DFT results

ScCo2Ga4 (R-3m), on the lattice of ScIr2Ga4 by MACE-MPA-0 (machine-learned potential) -> Voigt–Reuss–Hill shear modulus 33.87 GPa, Young's modulus (Voigt–Reuss–Hill average) 85.95 GPa, elastic constant C11 113.5 GPa, elastic constant C12 47.90 GPa, elastic constant C13 27.65 GPa, elastic constant C33 124.8 GPa
ordered Mg₀.₂₅Zn₀.₇₅O (Pm, No. 6), -1.5% uniaxial strain along [001] by HSE06@PBE -> calculated min. direct gap 3.120 eV [experiment: Mg0.25Zn0.75O (alloy, P63mc): band gap 3.83 eV (film, optical absorption)]
CuNpOSb (P4/nmm, No. 129) by MACE-MPA-0 (machine-learned potential) -> bulk modulus 83 GPa
Cr₅Ru₃ (Cmmm, No. 65), on the lattice of Cr5Fe3 by r²SCAN -> Debye temperature derived from elastic moduli 472.9 K
AsBaK (P6̄2m, No. 189) by MN12-SX -> calculated VBM–CBM gap 1.08 eV
Al₂Ga₂SSe₃ (P3m1, No. 156) by DFT-LDA -> atomic volume 22.9 Å³/atom
Co₂HfSi₂ (I4/mmm, No. 139), +3% uniaxial strain along [110] by r2SCAN+rVV10 -> electronic DOS in a window of about ±0.2 eV centered on the Fermi energy 0.528 states/eV per atom
Ni₅Rh₃ (I4̄m2, No. 119) by HSE12s (remark: doubtful: the cell isn't fully relaxed) -> atomic volume 12.9 Å³/atom
B₂CdGeO₆ (R3̄, No. 148) by HLE16 (remark: doubtful) -> directionally averaged hole effective mass (harmonic mean) 2.450 m_e
ILi₆O₅P (F4̄3m, No. 216), +1% biaxial strain in the (001) plane by MACE-MPA-0 (machine-learned potential) -> atomic volume 12.2 Å³/atom
CrO3 (Pm-3m) by GGA-PBEsol (remark: not the ground state) -> atomic volume 8.0 Å³/atom [experiment: CrO3 (Ama2): volume 14.71 Å³/atom (diffraction)]
HfNbSe₈Zr₂ (I4/mmm, No. 139) by GGA-PBEsol -> electronic DOS in a window of about ±0.4 eV centered on the Fermi energy 0.756 states/eV per atom
C₆H₂₈N₆S₆Sn₂ (P1̄, No. 2) by DD-r2SCANH -> calculated min. direct gap 5.190 eV
HgGeSe (Pmn21) by r²SCAN (remark: doubtful: it relaxed to a cell whose proportions differ from the given one's by over 8%; without LO-TO splitting) -> highest phonon wavenumber at q = 0 (without LO–TO splitting) 229 cm-1
NbF5 (P4/n), at 3 GPa by rev-vdW-DF2 (remark: doubtful) -> directionally averaged hole effective mass (harmonic mean) 6.080 m_e
TiNbMo3Al3 (Pmm2), +1.5% shear strain between [100] and [001] by SevenNet-l3i5 (machine-learned potential) -> energy relative to the unstrained structure 0.825 meV atom⁻¹, τ_shear 1.087 GPa